Calculations on AuCuTe2 (R-3m) with PBEsol yield a cell volume per atom of 21.4 A^3/atom.
With PBEsol, we obtain for CuLiS (P4_2/mmc) a cell volume per atom of 13.9 A^3/atom.
As measured, unstrained Cs2HgCl4 (Pnma) has a volume of 35.38 Å³/atom (diffraction). With PBEsol, we obtain for cesium tetrachloromercurate (Cs2HgCl4) (P2_1) (+1.6% biaxial strain in the (010) plane) a cell volume per atom of 36.5 A^3/atom.
With PBEsol, we obtain for GaNi2 (Cmmm) a cell volume per atom of 11.6 A^3/atom.
In the lab, Al (Fm-3m) shows a volume of 16.60 Å³/atom (diffraction). With PET-OMat-S (machine-learned potential), we obtain for hcp aluminum (P6_3/mmc) a cell volume per atom of 16.5 A^3/atom.
With PBEsol, we obtain for NiPdFe (Imm2) (-2% uniaxial strain along [010]) a cell volume per atom of 12.2 A^3/atom.
Calculations on ordered CdS0.5Se0.5 (P3m1) with PBE yield a cell volume per atom of 28.0 A^3/atom.
In the lab, LaAlO3 (Pm-3m) shows a volume of 11.11 Å³/atom (diffraction). Calculations on LaAlO3 (I4/mcm) with SevenNet-0 (machine-learned potential) yield a cell volume per atom of 11.1 A^3/atom.
With PBEsol, we obtain for IrRhO4 (Pmn2_1) (+2.25% uniaxial strain along [100]) a cell volume per atom of 10.5 A^3/atom.
With PBEsol, we obtain for NiMn2Fe2 (I4mm) (remark: not the ground state) a cell volume per atom of 11.0 A^3/atom.
Calculations on technetium mononitride (TcN) (P6_3/mmc) with CHGNet 0.3.0 (machine-learned potential) yield a cell volume per atom of 9.8 A^3/atom.
With PET-MAD-S 1.6 (machine-learned potential), we obtain for sodium bismuth sulfide (NaBiS2) (R-3m) (-1.6% biaxial strain in the (0001) plane) a cell volume per atom of 23.5 A^3/atom.